DFT results

Mn1 Te4 Ti1 (P-3m1), +3% biaxial strain in the (0001) plane, other dimensions held / hybrid DFT (HSE06) / net magnetization: 0.5 μB per atom
Mo3 Ta3 W2 (Pmmm), +1% biaxial strain in the (001) plane / DFT (r2SCAN) / longest Mo–neighbour distance in the first coordination sphere: 2.804 angstrom / ε⊥ (normal to the (001) plane): -0.749 %
Ag5Sn3 (C2/m) / HSE03 / calculated band gap: 0.0 eV
B2 MgY / DFT (LDA) / ΔEf: -0.1 eV atom⁻¹ [lab value: formation enthalpy -25.2 kJ/mol (powder)]
Heusler TiCo2Sn (Fm-3m), +1.5% biaxial strain in the (110) plane / DFT (LDA) / calculated band gap: 0.0 eV
RuMnIr6 (P4/mmm) / DFT (PBEsol) / volume: 14 A^3/atom
SrMgAg2Au3 (C2) / N12 / ΔEf: -0.3 eV atom⁻¹
K1 N2 V1 (Fd-3m) / DFT (LDA) (remark: doubtful) / directionally averaged hole effective mass (harmonic mean): 0.254 m_e
Mo2 Se5 Te3 V1 W1 (Pm) / mBEEF (remark: doubtful: the average over energy may be far from the value at the Fermi level itself, and can even change the other way) / DOS near EF (about ±0.4 eV): 0.403 states/eV per atom
Bi1 Na2 Tl1 (Pmmn) / vdW-DF-cx / volume: 29 A^3/atom
La3Pd2 (I4/mmm) / DFT (PBEsol) / volume: 25 A^3/atom
C4H20Cl6Ir2O6 (P-1), -1.6% biaxial strain in the (001) plane / r²SCANh / calculated band gap: 3.4 eV
Co1 Fe3 Ni7 Pt1 (Pmmm), +0.5% biaxial strain in the (001) plane / DFT (PBEsol) / DOS near EF (about ±0.4 eV): 0.852 states/eV per atom / spin polarization around the Fermi energy: -55.38 % / maximum atom-resolved spin moment: 2.895 μB / ΔE vs. the undeformed cell: 0.476 meV per atom / mean biaxial stress (tension positive): 1.350 GPa
Au2 Mn1 Sn1 (Fm-3m) / hybrid DFT (HSE06) / net magnetization: 1.1 μB per atom
Hg1 O9 Sb2 Sr3 (P-3m1) / PET-OMat-S (machine-learned potential) / lowest q = 0 optical phonon frequency ν_opt (minus sign if imaginary): -177.8 cm-1
In1 N1 Y3 (Pm-3m) / SevenNet-l3i5 (machine-learned potential) (remark: without LO-TO splitting) / highest Γ-point phonon frequency: 286 cm-1